Compound	Symmetry	System	Theory	Remark	Calculated band gap [eV]	observed
GaAl₂N₃(11-20) surface	#164	film 4.4 angstroms in thickness	DFT (r2SCAN)	-	0.00	GaAl2N3 (alloy, P63mc): band gap 4.87 eV (film, optical transmittance and reflectance)
AlBAs₂(11-20) surface	#160	film 5.5 angstroms in thickness	hybrid DFT (HSE06)	-	1.06	-
Y₂ScInN₄(100) surface	#139	film 7.2 angstroms in thickness	PBE0	-	1.78	-
LiSc(100) surface	#129	film 8.0 angstroms in thickness	DFT (PBEsol)	-	0.00	-
chalcopyrite cadmium germanium arsenide(110) surface	#122	film 4.2 angstroms in thickness	DFT (r2SCAN)	-	1.16	bulk CdGeAs2 (I-42d): band gap 0.57 eV
β-molybdenum disilicide(11-20) surface	-	film 6.1 angstroms in thickness	DFT (LDA)	-	0.00	-
orthorhombic palladium disulfide	#61	freestanding sheet, layer number N = 1	DFT (r2SCAN)	-	1.31	bulk PdS2 (Pbca): band gap 0.7 eV
vanadium diselenide	#164	freestanding sheet, 4-layer	LDA (VWN)	not the ground state	0.00	-
Zr₂PdZn(110) surface	#123	film 7.1 angstroms in thickness	DFT (PBEsol)	-	0.00	-
MoAl₅(10-10) surface	#182	film 12.8 angstroms in thickness	DFT (PBEsol)	-	0.00	-
silicon	-	-	HSE06@PBE	-	1.13	band gap 1.11 eV (diamond, 298 K)
Na2NiF6	Fm-3m	-	PBE+U	-	2.15	-
CSi7	R3m	(11-20) surface, 3.7 Å film	DFT (LDA)	-	0.68	-
ScInN2	C2/m	-	HSEsol	-	2.57	-
ordered Zn₀.₂₅Cd₀.₇₅O	#215	-	DFT (r2SCAN)	-	0.17	Zn0.25Cd0.75O (alloy, Fm-3m): optical gap 2.8 eV
rock-salt hafnium mononitride(001) surface	-	film 13.5 angstroms in thickness	DFT (PBEsol)	-	0.00	bulk HfN (Fm-3m): band gap 0 eV (a metal, no gap)